scheelite-type YVO4 (I41/a), at 6 GPa by HSE06 → lattice constant a 4.966 Å, lattice constant c 11.03 Å, density 4.976 g/cm³, mean distance to the nearest neighbour 1.808 Å, shortest distance from O to its first shell of neighbours 1.705 Å, longest distance from O to its first shell of neighbours 1.705 Å [lab value: YVO4 (I41/a) at ambient pressure: a = 5.04, c = 11.24 Å (powder, X-ray diffraction); YVO4 (I41/amd) at ambient pressure: density = 4.22 g/cm³ (298 K)]
YLuN2 (P-3m1), at 12 GPa by HSE06 → onset of strong absorption (10 per μm) 1.607 eV, reflectance at 589 nm 28.73 %, refractive index at 589 nm 2.958, refractive index at 193 nm 2.381, extinction coefficient at 193 nm 0.817
Al1 As1 In4 N4 (I-4m2, no. 119) by MACE-MPA-0 (machine-learned potential) → lowest optical phonon at the zone centre (negative if imaginary) 35.15 cm⁻¹
Ca6 O2 Si1 Sn1 (P4/mmm, no. 123), under biaxial strain of +2.4% in the (110) plane by SOGGA11 → energy relative to the unstrained cell 6.512 meV/atom, mean in-plane stress, positive in tension 2.073 GPa
L12 FePd3 (Pm-3m) by r2SCAN → lattice constant a 3.860 Å, density 10.83 g/cm³, mean distance to the nearest neighbour 2.729 Å, shortest distance from Pd to its first shell of neighbours 2.729 Å, longest distance from Pd to its first shell of neighbours 2.729 Å [lab value: a = 3.84 Å (L1_2 (AuCu3 type))]
YbCuIn5 (P4/mmm) by MACE-MPA-0 (machine-learned potential) → volume 23.9 Å³ per atom
Hf4 Mo1 Pb2 W1 (P4/mmm, no. 123) by PBEsol → volume 19.9 Å³ per atom
Mo5 Nb1 Ti1 (Fmm2, no. 42) by PBEsol → volume 15.6 Å³ per atom
Hg2 Mg3 Se5 (I-4m2, no. 119), under biaxial strain of +0.75% in the (001) plane by r2SCAN → mean electron mass 0.14 electron masses
Cu2InAlO4 (P2/m) by r2SCAN+D4 → hole mass (harmonic mean over directions) 1.181 m_e
N4 Nb1 Ru1 Ti2 (P-6m2, no. 187) by r2SCAN+D3(BJ)-ATM → energy of formation -1.02 eV per atom
W4Se6TeS (P1) by r2SCAN+D3(BJ) → density 8.649 g/cm³, mean distance to the nearest neighbour 2.537 Å, lattice constant a 6.588 Å, lattice constant b 6.792 Å, lattice constant c 7.470 Å, mean distance from the W site to its 8 nearest neighbours 2.630 Å
Au6 Co1 Mn1 Pd1 (Cm, no. 8) by r2SCAN+rVV10 (remark: doubtful: it includes the strain energy of another functional's geometry) → energy of formation -0.10 eV per atom
fct CoPt, under biaxial strain of -2.25% in the (001) plane by WC → net moment 1.07 μB per atom [lab value: unstrained CoPt (P4/mmm): net moment = 1.2 μB/atom]
Nb1 S4 Se4 W3 (Imm2, no. 44) by LDA (remark: doubtful: it includes the strain energy of another functional's geometry) → energy of formation -0.88 eV per atom
Co3 Fe1 Pd1 (P21/m, no. 11) by r2SCAN+rVV10 → net moment 1.77 μB per atom
Ag1 Sc1 Si2 (P4/nmm, no. 129) by HSE06 (remark: without LO-TO splitting) → top optical phonon 321 cm⁻¹
Ge1 N8 Si4 Sn1 (Pm, no. 6) by HSE06@PBE → calculated smallest direct gap 4.362 eV
N1 V3 (P-6m2, no. 187) by PBEsol → density 6.242 g/cm³, mean distance to the nearest neighbour 2.180 Å, lattice constant a 2.671 Å, lattice constant c 7.183 Å, mean distance from the V site to its first shell of neighbours 2.483 Å [lab value: N1 V3 (hexagonal): density = 5.98 g/cm³]
hexagonal HfB2, uniaxial [0001] strain of +3% by LDA → volume 9.7 Å³ per atom [lab value: unstrained HfB2 (P6/mmm): volume = 9.90 Å³/atom (diffraction)]
Cl3 Cr1 (Pm-3m, no. 221), using the MoCl3 cell parameters by LAK (remark: doubtful: the gap is so narrow that the bands may be crossed or inverted) → calculated band gap 0.11 eV [lab value: unstrained Cl3 Cr1 (phase not stated): band gap = 3.0 eV (bulk)]
Ba2Si3O8 (C2/m) by r2SCAN → volume 13.6 Å³ per atom [lab value: Ba2Si3O8 (P21): volume = 15.67 Å³/atom (diffraction)]
Hf1 Se6 Ta1 Zr1 (R3, no. 146) by TPSS → reflectance at 589 nm 40.95 %, refractive index at 589 nm 2.202, extinction coefficient at 589 nm 2.160, refractive index at 193 nm 1.779, extinction coefficient at 193 nm 2.110
As2 Ca3 Hg3 Sb1 (P-62m, no. 189) by PBEsol → lowest optical phonon at the zone centre (negative if imaginary) 33.86 cm⁻¹